Simulation summary

| crystal | space group | theory | theoretical band gap [eV] | expt. |
|---|---|---|---|---|
| CdGa2GeN4 | I-42m | HSE06 | 2.44 | - |
| Mg2(BO3)F | Pnma | r2SCAN+rVV10 | 5.39 | - |
| CaNbF6 | R-3m | HSE06 | 2.24 | - |
| Ge4Se3S | P-1 | r2SCAN+rVV10 | 1.11 | GeS0.25Se0.75 (alloy, Pnma): band gap 1.27 eV (nanostructure, diffuse reflectance) |
| Ba3SrSb2O9 | P-1 | r2SCAN | 4.14 | - |
| rock-salt boron nitride | - | HSE06 | 2.19 | BN (hexagonal, P63/mmc): band gap 6.5 eV (approximate) |
| lithium aluminum selenide | Pna2_1 | r2SCAN+rVV10 | 3.80 | band gap 3.6 eV (powder, optical band gap) |
| Cu2C3N6H6Br2 | P2_1/m | HSE06 | 4.07 | - |
| Ca7Hf(BO3)6 | R-3 | HSE06 | 6.31 | - |
| roquesite (copper indium sulfide) | - | HSE06 | 1.22 | band gap 1.53 eV (chalcopyrite) |
| FeNiSb4 | P2/m | r2SCAN | 0.00 | - |
| Cu2CdGeTe2S2 | C2 | HSE06 | 1.04 | - |